DFT results

Li2SiTeO6 in R3, no. 146
functional: MS-PBEl
theoretical widest gap near the Fermi level: 4.159 eV
theoretical gap between filled and empty levels: 4.159 eV

La3AuS6 in P-1, Y substituting for La (7-fold site), 1 in 9
functional: HSE06
theoretical widest gap near the Fermi level: 1.653 eV
theoretical gap between filled and empty levels: 1.653 eV

CdAl2SnO6 in R3, no. 146
functional: r2SCAN
theoretical widest gap near the Fermi level: 2.917 eV
theoretical gap between filled and empty levels: 2.917 eV

orthorhombic magnesium germanium nitride, Ir-on-Ge substitution, sublattice concentration 1/8
functional: HSE06
remark: doubtful
theoretical widest gap near the Fermi level: 1.496 eV
measured: MgGeN2 (Pna21): band gap 4.28 eV (film, optical transmittance)

spinel CdIn2O4 in Fd-3m, Cu substituting for In, 1 in 8
functional: HSE06
theoretical widest gap near the Fermi level: 2.221 eV
theoretical gap between filled and empty levels: 2.221 eV
net spin moment of the cell: 2 μB
largest spin moment on one atom: 1.077 μB

In3Ga5P2As6 in P1, no. 1, neutral interstitial Cu, 32-atom supercell
functional: mBEEF
theoretical widest gap near the Fermi level: 0.326 eV
theoretical gap between filled and empty levels: 0.000 eV

GaAl2P2Sb in I-4m2, no. 119, Zn-on-Al substitution, sublattice concentration 1/10
functional: HSE06
remark: doubtful
theoretical widest gap near the Fermi level: 0.972 eV
net spin moment of the cell: 0.250 μB
largest spin moment on one atom: 0.042 μB

CaPb4S5 in I4/m, no. 87, neutral interstitial Pb, 30-atom supercell
functional: PBEsol
remark: doubtful
theoretical widest gap near the Fermi level: 0.306 eV

NaH4AsO5 in P2_1/m, no. 11, Mo-on-As substitution, sublattice concentration 1/4
functional: r²SCAN+D3(BJ)
remark: doubtful
theoretical widest gap near the Fermi level: 2.968 eV

InGa4Al3As8 in Pm, no. 6
functional: HSE06
theoretical widest gap near the Fermi level: 1.481 eV
theoretical gap between filled and empty levels: 1.481 eV

BaLaNiBiO6 in Cm, no. 8, P-on-Bi substitution, sublattice concentration 1/4
functional: HSE06
theoretical widest gap near the Fermi level: 1.496 eV
theoretical gap between filled and empty levels: 1.496 eV
net spin moment of the cell: 8 μB
largest spin moment on one atom: 1.731 μB

La2FeAlO6 in I4/m
functional: SCAN0
remark: not the ground state
theoretical widest gap near the Fermi level: 4.975 eV
theoretical gap between filled and empty levels: 4.975 eV
largest spin moment on one atom: 4.277 μB

Ge4S2SeTe in Cc, no. 9
functional: TASK
theoretical widest gap near the Fermi level: 1.277 eV
theoretical gap between filled and empty levels: 1.277 eV

In3Ga3P4As2 in Pmm2, no. 25
functional: N12
theoretical widest gap near the Fermi level: 0.544 eV
theoretical gap between filled and empty levels: 0.544 eV

Hf3Zr2Se10, 2D slab
functional: HSE06
theoretical widest gap near the Fermi level: 1.311 eV
theoretical gap between filled and empty levels: 1.311 eV

Mg2YBiO6 in R3, no. 146, Sn-on-Bi substitution, sublattice concentration 1/4
functional: HISS
theoretical widest gap near the Fermi level: 3.198 eV
theoretical gap between filled and empty levels: 0.556 eV
net spin moment of the cell: 1 μB
largest spin moment on one atom: 0.292 μB

lithium niobate-type magnesium metatitanate, Mn-on-Ti substitution, 25% Mn substitution
functional: DD-RSH-CAM
theoretical widest gap near the Fermi level: 5.112 eV
theoretical gap between filled and empty levels: 5.112 eV
net spin moment of the cell: 3 μB
largest spin moment on one atom: 2.966 μB
measured: undoped MgTiO3 (geikielite, R-3): band gap 3.7 eV

post-titanite CaGe2O5, K-on-Ca substitution, sublattice concentration 1/4
functional: PBE0
theoretical widest gap near the Fermi level: 3.121 eV
theoretical gap between filled and empty levels: 3.121 eV
net spin moment of the cell: 1 μB
largest spin moment on one atom: 0.479 μB

MgIn2GeO6 in R3, neutral In-on-Mg antisite, 40-atom cell
functional: HLE17
theoretical widest gap near the Fermi level: 2.571 eV
theoretical gap between filled and empty levels: 0.000 eV

chalcopyrite AgGaS2 in I-42d, Pd substituting for Ag, 25% Pd
functional: HSE06
theoretical widest gap near the Fermi level: 1.535 eV
theoretical gap between filled and empty levels: 1.535 eV
net spin moment of the cell: 1 μB
largest spin moment on one atom: 0.669 μB
measured: undoped AgGaS2 (I-42d): band gap 2.64 eV (300 K, direct, absorption)

Sn2Se3Te in Pm
functional: N12-SX
theoretical widest gap near the Fermi level: 0.406 eV
theoretical gap between filled and empty levels: 0.406 eV

Ba3Cr2S6 in R-3c, no. 167, Cs-on-Ba substitution, sublattice concentration 1/12
functional: HSE06
remark: not the ground state
theoretical widest gap near the Fermi level: 1.352 eV
theoretical gap between filled and empty levels: 0.337 eV
net spin moment of the cell: 23 μB
largest spin moment on one atom: 3.066 μB

CaTiGe2O7 in C2
functional: HSE06
theoretical widest gap near the Fermi level: 4.949 eV
theoretical gap between filled and empty levels: 4.949 eV

PbBrI in Pnma, no. 62, Sr-on-Pb substitution, sublattice concentration 1/8
functional: PBE0-1/3
theoretical widest gap near the Fermi level: 4.656 eV
theoretical gap between filled and empty levels: 4.656 eV

PbSnSSe in R-3m, no. 166, Ge-on-Sn substitution, sublattice concentration 1/8
functional: HSE06
remark: doubtful: the cells may differ in a second way, such as a distortion that only some of them made, so their differences needn't come from the stated change
theoretical widest gap near the Fermi level: 0.587 eV
theoretical gap between filled and empty levels: 0.587 eV

Ga3AlSe4 in P6_3mc, no. 186, neutral Se vacancy (site 4 of 4), 48-atom supercell
functional: rev-vdW-DF2
theoretical widest gap near the Fermi level: 0.450 eV
theoretical gap between filled and empty levels: 0.450 eV

AgCd2GaTe4 in I-42m, no. 121, In-on-Ga substitution, sublattice concentration 1/4
functional: evGW0@r²SCAN
theoretical widest gap near the Fermi level: 1.207 eV
theoretical gap between filled and empty levels: 1.207 eV

ScGaN2 in R-3m, no. 166
functional: BEEF-vdW
theoretical widest gap near the Fermi level: 1.537 eV
theoretical gap between filled and empty levels: 1.537 eV

beta-HgS in F-43m
functional: HSE06
theoretical widest gap near the Fermi level: 0.450 eV
theoretical gap between filled and empty levels: 0.450 eV
measured: HgS (F-43m): optical gap 0.54 eV (film, absorption edge from transmission and reflection)

K2SrZn2S4 in C2/m, no. 12, O-on-S substitution (3-fold site), sublattice concentration 1/24
functional: r²SCAN+D3(BJ)
theoretical widest gap near the Fermi level: 2.461 eV
theoretical gap between filled and empty levels: 2.461 eV

Ti2Pt2GeSi in Pm, As substituting for Si (site 3 of 4), 1 in 8
functional: HSE06
theoretical widest gap near the Fermi level: 1.598 eV
theoretical gap between filled and empty levels: 0.000 eV

ScBiS3 in P2_1/m, no. 11, P-on-S substitution (next to 3 Bi), sublattice concentration 1/24
functional: DD-r²SCANH
theoretical widest gap near the Fermi level: 1.468 eV
theoretical gap between filled and empty levels: 1.468 eV
net spin moment of the cell: 1 μB
largest spin moment on one atom: 0.352 μB